crystal, symmetry, system, functional, remark, result, observed
klockmannite CuSe, P63/mmc, -, MS2, -, a-axis length 3.971 angstrom; lattice parameter c 17.227 angstrom, "a = 3.94, c = 17.26 Å (hexagonal)"
rock-salt PbTe, Fm-3m, -, DFT-HSE06, -, heat of formation -0.48 eV atom⁻¹, "formation enthalpy -70.8 kJ/mol (altaite, 298.15 K)"
Ba2CoWO6, "Fm-3m, No. 225", -, revPBE, "of the electrons alone, at long wavelengths", refractive index (RI) 2.61; Δn 0.000, -
B11 ZrAg, "P4/nmm, No. 129", -, vdW-DF3-opt2, -, V/N 19.7 Å3/atom, volume 19.85 Å³/atom (diffraction)
paraelectric SbSI, "Pnma, No. 62", -, DFT (LDA), "of the electrons alone, at long wavelengths", refractive index (RI) 3.48; Δn 0.864, SbSI (phase not stated): refractive index 2.7 (least principal value)
Ba3NiSb2O9, "P6_3mc, No. 186", -, r²SCANh, -, V/N 13.8 Å3/atom, volume 14.15 Å³/atom (diffraction)
Rb3Sb2Br9, "P-3m1, No. 164", -, revPBE, -, V/N 43.6 Å3/atom, volume 37.89 Å³/atom (diffraction)
C14 YOs2, -, -, HSEsol, -, a-axis length 5.194 angstrom; lattice parameter c 8.911 angstrom, "a = 5.307, c = 8.786 Å (MgZn2 type (C14))"
CdGeP2 chalcopyrite, -, -, r²SCANh, -, static dielectric constant κ 12.3, static permittivity 12.02 (chalcopyrite)
YbAl2, "Fd-3m, No. 227", -, optB88-vdW, -, heat of formation -0.46 eV atom⁻¹, -
Sr(OH)2, "Pnma, No. 62", -, "PET-OMat (a learned potential that was trained on PBE), at its own relaxed structure and not DFT's", -, heat of formation -1.84 eV atom⁻¹, formation enthalpy -959 kJ/mol (298 K)
hcp Tc, "P6_3/mmc, No. 194", -, r²SCANh, -, a-axis length 2.726 angstrom; lattice parameter c 4.363 angstrom, "a = 2.74, c = 4.39 Å (hexagonal)"
α-NiS, P63/mmc, -, DFT-r2SCAN, in its own antiferromagnetic order, total magnetic moment per atom 0.00 μB/atom, -
hexagonal close-packed Ru, -, -, DFT-PBE, -, shear modulus (isotropic average) 196 GPa; orientation-averaged Young's modulus 486 GPa; isotropic Poisson's ratio 0.242; C11 568 GPa; C12 183 GPa; C13 171 GPa, "shear modulus 172.6 GPa, Young's modulus 414 GPa (hcp, 293 K, static), Poisson's ratio 0.25 (hcp), C11 576.3 GPa (hexagonal, single crystal, 293 K, ultrasonic), C12 187.4 GPa (hexagonal, single crystal, 293 K, ultrasonic), C13 168.2 GPa (hcp, single crystal, 298 K, adiabatic)"
bromellite (BeO), -, based on the r2SCAN crystal structure, evGW0, -, computed smallest direct gap 11.51 eV, "band gap 10.5 eV (wurtzite, approximate value)"
α-Cd3As2, "I4_1/acd, No. 142", -, r²SCAN+D3, -, heat of formation -0.16 eV atom⁻¹, "formation enthalpy -9.1 kcal/mol (tetragonal, 298 K)"
Be3Al2Si6O18, P6/mcc, -, AM05, -, computed smallest direct gap 5.62 eV, "band gap 8.9 eV (single crystal, 300 K, estimate from VUV reflection and luminescence excitation spectra)"
zircon DyVO4, -, -, DFT-PBE, -, bulk modulus B_0 129 GPa, bulk modulus 140 GPa (from the elastic constants)
MnP-type CoP, -, -, r²SCANh, -, V/N 11.1 Å3/atom, volume 11.66 Å³/atom (diffraction)
La3Si2, P4/mbm, -, DFT-HSE06, -, V/N 28.3 Å3/atom, -
Rb5Li6B11O22, "C2, No. 5", based on the r2SCAN crystal structure, CAM-B3LYP, -, computed smallest direct gap 9.32 eV, -
Ba3V2O8, R-3m, -, revPBE+D3, without LO-TO splitting, top zone-centre optical mode 847 cm⁻¹, -
magnesiochromite (MgCr2O4), -, -, B3LYP, -, a-axis length 8.386 angstrom, "a = 8.333 Å (picrochromite, spinel, 299 K, X-ray diffraction)"
Ba2V2Te2O11, "P2_1/m, No. 11", -, B3LYP, -, heat of formation -2.34 eV atom⁻¹, -
K2NiF4-type Sr2RuO4, -, -, DFT-HSE06, -, shear modulus (isotropic average) 76.4 GPa; orientation-averaged Young's modulus 195 GPa; isotropic Poisson's ratio 0.276; C11 304 GPa; C12 73.6 GPa; C13 74.8 GPa, "shear modulus 66.79 GPa (single crystal, 295 K), C11 235 GPa (single crystal, 4 K, pulse-echo ultrasound), C12 106 GPa (single crystal, 300 K, resonant ultrasound spectroscopy), C13 85 GPa (tetragonal layered perovskite, single crystal, 4 K, resonant ultrasound spectroscopy)"
2H-AlN, -, -, DFT (LDA), without LO-TO splitting, top zone-centre optical mode 730 cm⁻¹, "AlN (F-43m): highest zone-centre phonon 646 cm⁻¹ (film, infrared spectroscopic ellipsometry)"
Re2P, "Pnma, No. 62", -, optB88-vdW, -, bulk modulus B_0 289 GPa, bulk modulus 304 GPa (powder)
ZrS3, P21/m, -, DFT-HSE06, without LO-TO splitting, top zone-centre optical mode 558 cm⁻¹, "highest zone-centre phonon 529 cm⁻¹ (298 K, Ag mode, Raman)"
Ni2TiIn, "Fm-3m, No. 225", -, BEEF-vdW, -, a-axis length 6.155 angstrom, a = 6.098 Å (X-ray diffraction)
CeRhAs, "Pnma, No. 62", -, vdW-DF-cx, -, a-axis length 7.324 angstrom; unit cell dimension b 4.341 angstrom; lattice parameter c 7.301 angstrom, "a = 7.535, b = 4.308, c = 7.365 Å (on the paper's own axes)"
alpha-Sm, -, -, DFT-PBE, -, V/N 34.0 Å3/atom, volume 33.12 Å³/atom (diffraction)
PrLuSe3, "Cmcm, No. 63", -, DFT-PBEsol, -, a-axis length 3.990 angstrom; unit cell dimension b 12.913 angstrom; lattice parameter c 9.862 angstrom, "a = 4.005, b = 12.996, c = 9.865 Å (193 K, diffraction, on the paper's own axes)"